Calculations on YGa₅Al₂O₁₂ [R3] with vdW-DF yield a hole mass (harmonic mean over directions) of 3.443 m_e. With SevenNet-l3i5 (machine-learned potential), we obtain for La₂YLuO₆ [P3m1] (-1% isotropic strain within the (0001) plane) an energy relative to the unstrained cell of 2.171 meV/atom and a mean in-plane stress, positive in tension of -2.363 GPa. With SevenNet-l3i5 (machine-learned potential), we obtain for L12 ScGa₃ [Pm-3m] (in the unit cell of ScAl₃) a lowest optical phonon at the zone centre (negative if imaginary) of 102.9 cm⁻¹. With MACE-MPA-0 (machine-learned potential), we obtain for ordered InGa₀.₅Al₀.₅O₃ [R3] (-0.8% isotropic strain within the (0001) plane) an energy relative to the unstrained cell of 1.695 meV/atom and a mean in-plane stress, positive in tension of -3.066 GPa. Calculations on Hf5Nb3 [Pm] with LDA yield a volume of 19.5 Å³ per atom. Calculations on h-BN [P6₃/mmc] (-1% uniaxial strain parallel to [1-100]) with vdW-DF-cx yield a calculated band gap of 3.19 eV. As measured, unstrained BN (hexagonal, P63/mmc) has a band gap of 6.0 eV. With PBE, we obtain for Sr₂HfSnO₆ [P4/mmm] an energy of formation of -2.80 eV per atom. With PBEsol, we obtain for M'-YTaO₄ a calculated smallest direct gap of 4.383 eV. In the lab, YTaO4 (C2/c) shows a band gap of 5.0 eV (transmittance).